HSE predicts that trigonal LiW2N4H3 (space group P3m1) has a calculated smallest direct gap of 1.75 eV.
HSE gives Pb3Te2I2 (space group C2/m) a calculated smallest direct gap of 1.70 eV.
HSE predicts that orthorhombic IrSiP (space group Pmn21) has a calculated smallest direct gap of 1.15 eV.
HSE gives monoclinic zirconium tetrabromide (space group P21/c) a calculated smallest direct gap of 2.54 eV.
HSE gives TlCuHfSe3 (space group Cmcm) a calculated smallest direct gap of 1.29 eV.
HSE gives monoclinic KGeBrCl2 (space group P21/m) a calculated smallest direct gap of 3.99 eV.
HSE gives orthorhombic K3AsO4 (space group Pnma) a calculated smallest direct gap of 5.40 eV.
HSE gives trigonal AgSnSeI (space group P3m1) a calculated smallest direct gap of 2.25 eV.
HSE gives Ca3Sc2Ti3O12 (space group Ia-3d) a calculated smallest direct gap of 5.76 eV.
HSE predicts that monoclinic LiSrGaN2 (space group P21/c) has a calculated smallest direct gap of 3.12 eV.
HSE predicts that CrVO4-type thallium(III) phosphate has a calculated smallest direct gap of 2.98 eV.
HSE gives trigonal Ga6S7 (space group P3m1) a calculated smallest direct gap of 2.56 eV and a density of 3.50 g cm⁻³.
r²SCAN gives hexagonal ordered K0.25Na0.75S (space group P-6m2) a calculated smallest direct gap of 1.24 eV.
HSE gives hexagonal ScTaN2 (space group P63/mmc) a calculated smallest direct gap of 0.33 eV.
HSE gives orthorhombic cesium tetrabromomercurate(II) (space group Pnma) a calculated smallest direct gap of 3.52 eV.
HSE predicts that BaZnTh2N4 (space group P-3m1) has a calculated smallest direct gap of 1.80 eV.
HSE predicts that trigonal Rb4(TeO3)Te (space group P3m1) has a calculated smallest direct gap of 3.54 eV.
HSE predicts that Pb2ScF7 (space group Immm) has a calculated smallest direct gap of 5.33 eV.
r2SCAN+rVV10 predicts that trigonal ordered TlW0.5Mo0.5O4 (space group P3) has a calculated smallest direct gap of 3.52 eV.
HSE gives monoclinic ordered Ga0.5Al0.5VO4 (space group Cm) a calculated smallest direct gap of 3.87 eV.
HSE predicts that In2SeS (space group C2/c) has a calculated smallest direct gap of 1.83 eV.
HSE predicts that cubic KMgSb (space group F-43m) has a calculated smallest direct gap of 1.25 eV.
HSE predicts that Zr2TiN4 (space group R-3m) has a calculated smallest direct gap of 0.69 eV.
r²SCAN gives monoclinic MgNb2O4 (space group Cm) a calculated smallest direct gap of 1.67 eV.
HSE predicts that rhombohedral CdSn2Br6 (space group R-3m) has a calculated smallest direct gap of 2.79 eV.
HSE gives RbNbO2 (space group P63/mmc) a calculated smallest direct gap of 2.21 eV, a density of 6.51 g cm⁻³ and a formation energy with respect to competing phases of 171 meV/atom.
HSE gives orthorhombic HgSnS3 (space group C2221) a calculated smallest direct gap of 2.03 eV and a calculated band gap in the presence of spin-orbit coupling of 2.02 eV.
HSE predicts that orthorhombic sodium rhodanide (space group Pnma) has a calculated smallest direct gap of 5.44 eV.
HSE gives perovskite BaZrS3 (space group Pnma) a calculated smallest direct gap of 1.82 eV. When BaZrS3 (Pnma) is measured, the band gap is 1.81 eV (distorted perovskite, ceramic, 300 K, photoluminescence).
HSE gives BaSrNCl (space group P21/m) a calculated smallest direct gap of 2.32 eV.
HSE gives Cd5Te4I2 (space group P-4m2) a calculated smallest direct gap of 1.86 eV.
HSE gives Sr3As14 (space group P21/c) a calculated smallest direct gap of 1.74 eV.